Computed values

calcite-type MnCO3; PBEsol+U (remark: without LO-TO splitting); highest phonon wavenumber at q = 0 (without LO–TO splitting): 1412 cm⁻¹ [experiment: highest zone-centre phonon 1414 cm⁻¹ (single crystal, Raman)]
orthorhombic Cu1 O2 Sr1 (space group Cmcm); PBEsol+U (remark: without LO-TO splitting); highest phonon wavenumber at q = 0 (without LO–TO splitting): 565 cm⁻¹ [experiment: highest zone-centre phonon 580 cm⁻¹ (single crystal, polarized far-infrared reflectivity fit)]
orthorhombic Ba4 O1 S1 Se2 (space group Imma); r2SCAN+rVV10 (remark: has imaginary modes; without LO-TO splitting); highest phonon wavenumber at q = 0 (without LO–TO splitting): 239 cm⁻¹
trigonal Ga3 In1 N4 (space group P3m1); r2SCAN meta-GGA (remark: without LO-TO splitting); highest phonon wavenumber at q = 0 (without LO–TO splitting): 725 cm⁻¹
monoclinic Ag1 Mo1 O5 Pd1 (space group C2/c); r2SCAN meta-GGA (remark: has imaginary modes; without LO-TO splitting); highest phonon wavenumber at q = 0 (without LO–TO splitting): 906 cm⁻¹
tialite (Al2TiO5); r2SCAN meta-GGA (remark: without LO-TO splitting); highest phonon wavenumber at q = 0 (without LO–TO splitting): 896 cm⁻¹
A15 Mo3Ge (space group Pm-3n); r2SCAN meta-GGA (remark: without LO-TO splitting); highest phonon wavenumber at q = 0 (without LO–TO splitting): 263 cm⁻¹
spinel HgAl2S4; r2SCAN meta-GGA (remark: without LO-TO splitting); highest phonon wavenumber at q = 0 (without LO–TO splitting): 433 cm⁻¹
tetragonal Cu10 Mn2 S13 Sb4 (space group I-42m); r2SCAN meta-GGA (remark: has imaginary modes; without LO-TO splitting); highest phonon wavenumber at q = 0 (without LO–TO splitting): 374 cm⁻¹
tetragonal Ca1 Mn1 O8 Se2 (space group I-4m2); r2SCAN+U (remark: without LO-TO splitting); highest phonon wavenumber at q = 0 (without LO–TO splitting): 912 cm⁻¹
monoclinic C10H10Cl4MnN2 (space group C2/c); r2SCAN+rVV10 (remark: without LO-TO splitting); highest phonon wavenumber at q = 0 (without LO–TO splitting): 3249 cm⁻¹
rhombohedral B6 Ba7 O18 Pd1 (space group R-3); r2SCAN meta-GGA (remark: without LO-TO splitting); highest phonon wavenumber at q = 0 (without LO–TO splitting): 1323 cm⁻¹
monoclinic CuFe2F8·2H2O (space group C2/c); r2SCAN+U (remark: without LO-TO splitting); highest phonon wavenumber at q = 0 (without LO–TO splitting): 3571 cm⁻¹
monoclinic Ag1 Cl8 Hg2 Rb2 (space group C2/m); r2SCAN+rVV10 (remark: without LO-TO splitting); highest phonon wavenumber at q = 0 (without LO–TO splitting): 343 cm⁻¹
tetragonal F1 Fe1 O4 Sr3 (space group I4/mcm); r2SCAN+U (remark: without LO-TO splitting); highest phonon wavenumber at q = 0 (without LO–TO splitting): 679 cm⁻¹
tetragonal Gd2 O2 Te1 (space group I4/mmm); r2SCAN meta-GGA (remark: without LO-TO splitting); highest phonon wavenumber at q = 0 (without LO–TO splitting): 491 cm⁻¹
triclinic Ca2 Cl2 Ni1 O10 Te4 (space group P-1); r2SCAN+U (remark: without LO-TO splitting); highest phonon wavenumber at q = 0 (without LO–TO splitting): 813 cm⁻¹
NASICON-type Na4Hf2Ge3O12; r2SCAN meta-GGA (remark: without LO-TO splitting); highest phonon wavenumber at q = 0 (without LO–TO splitting): 938 cm⁻¹
luzonite Ga3AlAs4 (space group P-43m); r2SCAN meta-GGA (remark: without LO-TO splitting); highest phonon wavenumber at q = 0 (without LO–TO splitting): 360 cm⁻¹
monoclinic H2 O8 Se2 Zn1 (space group P2_1/c); r2SCAN meta-GGA (remark: without LO-TO splitting); highest phonon wavenumber at q = 0 (without LO–TO splitting): 3141 cm⁻¹
Bi4Ta2O11 (space group P-1); r2SCAN meta-GGA (remark: without LO-TO splitting); highest phonon wavenumber at q = 0 (without LO–TO splitting): 902 cm⁻¹
tetragonal Cu2 Ga1 Mn1 S4 (space group I-42m); r2SCAN meta-GGA (remark: without LO-TO splitting); highest phonon wavenumber at q = 0 (without LO–TO splitting): 350 cm⁻¹
orthorhombic Al2 Si2 Sr3 (space group Immm); r2SCAN meta-GGA (remark: without LO-TO splitting); highest phonon wavenumber at q = 0 (without LO–TO splitting): 400 cm⁻¹
orthorhombic In2 La1 Pd1 (space group Cmcm); r2SCAN meta-GGA (remark: without LO-TO splitting); highest phonon wavenumber at q = 0 (without LO–TO splitting): 153 cm⁻¹
orthorhombic Cl1 O3 Se1 Tb1 (space group Pnma); r2SCAN meta-GGA (remark: without LO-TO splitting); highest phonon wavenumber at q = 0 (without LO–TO splitting): 876 cm⁻¹
orthorhombic perovskite ScVO3; r2SCAN+U (remark: without LO-TO splitting); highest phonon wavenumber at q = 0 (without LO–TO splitting): 685 cm⁻¹
orthorhombic Ca1 Ga4 O7 (space group Pmn2_1); r2SCAN meta-GGA (remark: without LO-TO splitting); highest phonon wavenumber at q = 0 (without LO–TO splitting): 788 cm⁻¹
monoclinic Ca1 F7 Ta1 (space group P2_1/m); r2SCAN meta-GGA (remark: without LO-TO splitting); highest phonon wavenumber at q = 0 (without LO–TO splitting): 667 cm⁻¹
Bi(BF4)3 (space group P63/m); r2SCAN meta-GGA (remark: without LO-TO splitting); highest phonon wavenumber at q = 0 (without LO–TO splitting): 1335 cm⁻¹
Be2Si2AsP3 (space group C2); r2SCAN meta-GGA (remark: without LO-TO splitting); highest phonon wavenumber at q = 0 (without LO–TO splitting): 588 cm⁻¹
triclinic F4 H3 N1 Zr1 (space group P-1); r2SCAN+rVV10 (remark: without LO-TO splitting); highest phonon wavenumber at q = 0 (without LO–TO splitting): 3572 cm⁻¹
monoclinic H3 O8 P1 Rb2 Se1 (space group Pc); r2SCAN meta-GGA (remark: without LO-TO splitting); highest phonon wavenumber at q = 0 (without LO–TO splitting): 2751 cm⁻¹